First-principles data

With PBE, we obtain for BaCu₂SnSe₄ (barium copper tin selenide) [No. 40] an a of 11.23 angstrom, a lattice constant b of 11.45 angstrom, a lattice constant c of 6.853 angstrom, a volumetric mass density of 5.268 g/cc, an average distance from each atom to its closest neighbor of 2.595 angstrom and a minimum distance from Sn to its nearest neighbors of 2.594 angstrom. Measurements on it find a = 11.121, b = 11.237, c = 6.753 Å (298 K, diffraction, on the paper's own axes) and a density of 5.501 g/cm³ (orthorhombic, X-ray density). Calculations on Co₂MoVSi₂ [No. 31] (under biaxial strain of -0.75% in the (001) plane) with PBEsol yield an a of 3.502 angstrom, a lattice constant b of 5.930 angstrom, a lattice constant c of 6.862 angstrom, a volumetric mass density of 7.479 g/cc, an average distance from each atom to its closest neighbor of 2.316 angstrom and a minimum distance from V to its nearest neighbors of 2.503 angstrom. With PBEsol, we obtain for Ta₂Y₅LaO₁₄ [No. 12] an a of 7.327 angstrom, a lattice constant b of 10.53 angstrom, a lattice constant c of 7.494 angstrom, a volumetric mass density of 6.716 g/cc, an average distance from each atom to its closest neighbor of 2.087 angstrom and a conventional-cell β of 90.04 °. Calculations on HfZrTi2O8 [P-4m2] with PBEsol yield an a of 3.475 angstrom, a lattice constant c of 10.26 angstrom, a volumetric mass density of 6.615 g/cc and an average distance from each atom to its closest neighbor of 1.981 angstrom. With PBEsol, we obtain for rock-salt rubidium hydride an a of 5.911 angstrom, a volumetric mass density of 2.781 g/cc, an average distance from each atom to its closest neighbor of 2.955 angstrom, a minimum distance from H to its nearest neighbors of 2.955 angstrom and a maximum first-shell bond length around hydrogen of 2.955 angstrom. As measured, it has a = 6.037 Å (X-ray diffraction) and a density of 2.595 g/cm³ (rock-salt). Calculations on MoW₂O₉ [No. 65] (under biaxial strain of +3% in the (001) plane) with PBEsol yield an a of 7.625 angstrom, a lattice constant b of 13.17 angstrom, a lattice constant c of 3.789 angstrom, a volumetric mass density of 5.303 g/cc, an average distance from each atom to its closest neighbor of 1.920 angstrom and a minimum distance from W to its nearest neighbors of 1.894 angstrom. Calculations on Ba2CaNb3O9 [Cmmm] (-2% uniaxial strain along [100]) with PBEsol yield an a of 5.614 angstrom, a lattice constant b of 17.30 angstrom, a lattice constant c of 4.050 angstrom, a volumetric mass density of 6.227 g/cc, an average distance from each atom to its closest neighbor of 2.172 angstrom and a minimum distance from Ba to its nearest neighbors of 2.808 angstrom. With PBE, we obtain for Zr₂HfGeO₈ [No. 115] (pressure: 5 GPa) an a of 3.524 angstrom, a lattice constant c of 10.55 angstrom, a volumetric mass density of 7.116 g/cc, an average distance from each atom to its closest neighbor of 2.012 angstrom, a minimum distance from O to its nearest neighbors of 1.971 angstrom and a maximum first-shell bond length around oxygen of 2.034 angstrom. Calculations on VSe [Cmcm] with PBEsol yield an a of 3.785 angstrom, a lattice constant b of 5.972 angstrom, a lattice constant c of 5.942 angstrom, a volumetric mass density of 6.424 g/cc and an average distance from each atom to its closest neighbor of 2.556 angstrom. With PBE, we obtain for Nb₄HfN₅ [No. 139] (pressure: 3 GPa) an a of 3.113 angstrom, a lattice constant c of 22.52 angstrom, a volumetric mass density of 9.436 g/cc, an average distance from each atom to its closest neighbor of 2.197 angstrom, a minimum distance from Nb to its nearest neighbors of 2.200 angstrom and a maximum first-shell bond length around niobium of 2.404 angstrom. Calculations on ZnPbSe₂ [No. 156] with PBE yield an a of 4.139 angstrom, a lattice constant c of 8.323 angstrom, a volumetric mass density of 5.790 g/cc, an average distance from each atom to its closest neighbor of 2.611 angstrom, a minimum distance from Zn to its nearest neighbors of 2.485 angstrom and a maximum first-shell bond length around zinc of 2.622 angstrom. Calculations on Nb₂CN [No. 129] with r2SCAN yield an a of 3.142 angstrom, a lattice constant c of 8.916 angstrom, a volumetric mass density of 7.993 g/cc and an average distance from each atom to its closest neighbor of 2.201 angstrom. With rev-vdW-DF2, we obtain for ordered GeS₀.₅Se₀.₅ [No. 31] (uniaxial strain ∥ [100]: -1%) an a of 3.754 angstrom, a lattice constant b of 10.82 angstrom, a lattice constant c of 4.391 angstrom, a volumetric mass density of 4.772 g/cc, an average distance from each atom to its closest neighbor of 2.511 angstrom and a minimum distance from S to its nearest neighbors of 2.448 angstrom. Calculations on CoCdSb2S2 [Pm] with LDA yield an a of 5.160 angstrom, a lattice constant b of 3.721 angstrom, a lattice constant c of 6.206 angstrom, a volumetric mass density of 6.676 g/cc, an average distance from each atom to its closest neighbor of 2.390 angstrom and a conventional-cell β of 91.32 °. Calculations on ordered Ga₀.₇₅Al₀.₂₅As [No. 6] (under biaxial strain of +1% in the (001) plane) with PBEsol yield an a of 7.010 angstrom, a lattice constant b of 4.055 angstrom, a lattice constant c of 13.15 angstrom, a volumetric mass density of 4.761 g/cc, an average distance from each atom to its closest neighbor of 2.473 angstrom and a minimum distance from As to its nearest neighbors of 2.470 angstrom. With PBE+U, we obtain for TmNi3Al4O12 [Im-3] an a of 7.161 angstrom. Calculations on TiFeAs [P-62m] with PBE yield an a of 6.385 angstrom, a lattice constant c of 3.539 angstrom, a volumetric mass density of 7.122 g/cc and an average distance from each atom to its closest neighbor of 2.477 angstrom. Calculations on Ge3Sn [R3m] with PBE yield an a of 4.238 angstrom, a lattice constant c of 20.80 angstrom, a volumetric mass density of 5.184 g/cc and an average distance from each atom to its closest neighbor of 2.548 angstrom. With PBEsol, we obtain for CoPdSi2 [P21] (-1.5% biaxial strain in the (001) plane) an a of 4.521 angstrom, a lattice constant b of 4.544 angstrom, a lattice constant c of 4.706 angstrom, a volumetric mass density of 7.614 g/cc, an average distance from each atom to its closest neighbor of 2.367 angstrom and a minimum distance from Pd to its nearest neighbors of 2.426 angstrom. With PBE, we obtain for ordered NiGe₀.₂₅Si₀.₇₅ [No. 146] (under biaxial strain of -1% in the (0001) plane) an a of 6.370 angstrom, a lattice constant c of 8.105 angstrom, a volumetric mass density of 6.851 g/cc, an average distance from each atom to its closest neighbor of 2.377 angstrom, a minimum distance from Ni to its nearest neighbors of 2.352 angstrom and a maximum first-shell bond length around nickel of 2.888 angstrom. With PBE+D3(BJ), we obtain for ZrPt3Se8 [C2/m] (-3% uniaxial strain along [001]) an a of 22.46 angstrom, a lattice constant b of 3.778 angstrom, a lattice constant c of 6.178 angstrom, a volumetric mass density of 8.526 g/cc, an average distance from each atom to its closest neighbor of 2.542 angstrom and a minimum distance from Pt to its nearest neighbors of 2.479 angstrom. With PBEsol, we obtain for GaIn₃P₃Sb [No. 6] (uniaxial strain ∥ [010]: +0.5%) an a of 7.256 angstrom, a lattice constant b of 4.199 angstrom, a lattice constant c of 7.294 angstrom, a volumetric mass density of 4.978 g/cc, an average distance from each atom to its closest neighbor of 2.502 angstrom and a minimum distance from P to its nearest neighbors of 2.407 angstrom. Calculations on NbTaHfC₃ [No. 156] (uniaxial strain ∥ [0001]: -1%) with PBE yield an a of 3.214 angstrom, a lattice constant c of 7.770 angstrom, a volumetric mass density of 11.67 g/cc, an average distance from each atom to its closest neighbor of 2.250 angstrom, a minimum distance from C to its nearest neighbors of 2.228 angstrom and a maximum first-shell bond length around carbon of 2.305 angstrom. Calculations on Sn₂Ag₃Ni₃ [No. 99] (pressure: 2 GPa) with PBEsol yield an a of 3.996 angstrom, a lattice constant c of 7.517 angstrom, a volumetric mass density of 10.20 g/cc, an average distance from each atom to its closest neighbor of 2.636 angstrom, a minimum distance from Ni to its nearest neighbors of 2.534 angstrom and a maximum first-shell bond length around nickel of 3.202 angstrom.